Calculated properties

| Formula | Symmetry | Case | Method | Remark | Result | measured |
|---|---|---|---|---|---|---|
| Ba2B2O5 | P21/c | - | r2SCAN meta-GGA | - | density 4.38 g/cm³ | - |
| 9R-carborundum | - | (11-20)-oriented surface, slab: large | the study of adsorption in HSE06 (starting from r²SCAN's structures) | - | adsorption energy of H by HSE06 -0.98 eV | - |
| monoclinic AlWO4 | P21/c | - | r²SCAN+U | - | energy of formation -2.62 eV per atom | - |
| CsTiV2W8Si22N44 | Pm | - | r2SCAN meta-GGA | - | density 4.78 g/cm³; energy above competing phases 27 meV/atom; cohesive energy 6.16 eV/atom | - |
| triclinic CuBe2AlTe3Se | P1 | carriers: holes | HSE06 with spin-orbit coupling where it matters, averaged at 300 K, over all directions | - | mean hole mass in HSE06 0.42 mₑ | - |
| orthorhombic BaLaCuTe3 | Pnma | - | r2SCAN meta-GGA | - | net moment 0.00 μB per atom | - |
| rhombohedral CuGaAl | R-3m | (0001)-oriented surface | r2SCAN meta-GGA | - | surface energy 0.99 J/m² | - |
| Ti15TeO32 | Fmm2 | - | r2SCAN meta-GGA | - | net moment 0.00 μB per atom | - |
| triclinic CrTi23O48 | P1 | element: O | r2SCAN meta-GGA | - | energy of a vacancy of O in a face 4.20 eV | - |
| NaCuZnSiS4 | I-4 | Ni on Cu's site | the study of a defect (r²SCAN, against HSE06's band edges) | - | defect's formation energy in mid-gap, under the growth that favours it 0.48 eV | - |
| Na6Zn3As4O16 | P1 | - | a learned potential, on a structure that the potential relaxed and DFT didn't | - | volume by a learned potential, on a structure that it relaxed and DFT didn't 14.50 Å³ per atom; formation energy by a learned potential, on a structure that it relaxed and DFT didn't -1.865 eV per atom; energy above rivals by a learned potential, on a structure that it relaxed and DFT didn't 20 meV per atom | - |
| orthorhombic Ti3V2PtB8 | Pmmm | - | a learned potential, on a structure that the potential relaxed and DFT didn't | - | volume by a learned potential, on a structure that it relaxed and DFT didn't 9.15 Å³ per atom; formation energy by a learned potential, on a structure that it relaxed and DFT didn't -0.894 eV per atom; energy above rivals by a learned potential, on a structure that it relaxed and DFT didn't 56 meV per atom | - |
| hexagonal LaGa2 | P6/mmm | - | r2SCAN meta-GGA | - | volume 23.9 Å³ per atom | volume 23.71 Å³/atom (diffraction) |
| rhombohedral CuSc6Hf2N9 | R-3m | (0001)-oriented surface | r2SCAN meta-GGA | may be polar | surface energy 2.42 J/m² | - |
| rhombohedral Co5Al3Ge2 | R-3m | - | r2SCAN meta-GGA | - | bulk modulus 188 GPa | - |
| cubic calcium metagermanate perovskite | - | - | r²SCAN+rVV10 | - | volume 10.3 Å³ per atom | CaGeO3 (Pnma): volume 10.32 Å³/atom (diffraction) |
| orthorhombic BeSiP2 | Pna21 | - | HSE06 hybrid DFT | - | calculated least direct gap 2.08 eV | - |
| cubic Si3As2H6 | I-43m | (310)-oriented surface | r2SCAN meta-GGA | - | ionization potential 6.10 eV | - |
| orthorhombic Ru2TaWO8 | Imm2 | - | r2SCAN meta-GGA | - | density 8.72 g/cm³; energy above competing phases 55 meV/atom; cohesive energy 6.26 eV/atom; states at Fermi level 0.29 per eV per atom | - |
| monoclinic Pr3NiTe | P21/m | - | r²SCAN+rVV10 | - | energy of formation -0.76 eV per atom | - |
| rhombohedral PbRh4O8 | R-3m | - | r2SCAN meta-GGA | - | calculated band gap 0.00 eV | - |
| orthorhombic LiAl2SbTe2 | Cmc21 | - | the study of doping limits (r²SCAN+rVV10, against HSE06's band edges) | - | p-type doping limit above the valence-band top 0.25 eV; n-type doping limit below the conduction-band bottom 0.52 eV; lower doping limit 0.25 eV | - |
| hexagonal CsTi3W4Si14N28 | P-6 | - | r2SCAN meta-GGA | - | volume 13.3 Å³ per atom | - |
| triclinic Sr16Bi7PdSc7HfO48 | P-1 | - | r²SCANh | - | net moment 0.00 μB per atom | - |
| triclinic Cu15GaB16Se16S16 | P1 | - | r²SCANh | - | energy of formation -0.31 eV per atom | - |
| rhombohedral Y2Ga2Sb | R-3m | - | r2SCAN meta-GGA | - | bulk modulus 71 GPa | - |
| orthorhombic CaFe2AsN | Cmcm | - | r2SCAN meta-GGA | - | shear modulus 70 GPa; Young's modulus 173 GPa | - |
| triclinic TaSbO4 | P-1 | - | r2SCAN meta-GGA | - | shear modulus 49 GPa; Young's modulus 123 GPa | - |
| orthorhombic Ta18W12TlIn5 | Pmm2 | - | r2SCAN meta-GGA | with most of the surface rearranged | elongation of the equilibrium shape 1; flatness of the equilibrium shape 12.88; share of the equilibrium shape on its main form of face 87 %; mean surface energy of the equilibrium shape 0.46 J/m² | - |
| K2Sb4O11 | R-3c | - | r2SCAN meta-GGA | - | bulk modulus 167 GPa | - |
| Ni3MnO4 | Pm-3m | - | r²SCAN+U | - | shear modulus 94 GPa; Young's modulus 243 GPa | - |
| monoclinic arsenic(III) selenide | P21/c | - | r²SCAN+D4 | - | bulk modulus 19 GPa | As2Se3 (amorphous): bulk modulus 14.038 GPa (298 K, isothermal, ultrasonic interferometry) |